First-principles data

| crystal | symmetry | system | theory | remark | result | expt. |
|---|---|---|---|---|---|---|
| GdNbO4(001) slab | P2/c | 10.6 Å film | HSE06 | - | E_vac − E_VBM 8.15 eV | - |
| double perovskite Ba2YOsO6 | - | - | r2SCAN | not the ground state | maximum spin magnetic moment on a single atom 1.609 Bohr magnetons | ordered moment = 1.65 μB (cubic ordered double perovskite, for Os, 3.5 K, magnetic neutron powder diffraction) |
| BaTiO3 | C2221 | - | CAM-B3LYP | - | calculated widest band gap in the vicinity of the Fermi level 6.675 eV; calculated HOMO-LUMO energy gap ΔE_HL 6.675 eV | BaTiO3 (perovskite, P4mm): band gap = 3.3 eV (approximate) |
| Rb2KTeH | P4/mmm | neutral vacant hydrogen site, 40-atom cell, from the pure elements | PBEsol | - | energy of formation 1.14 eV | - |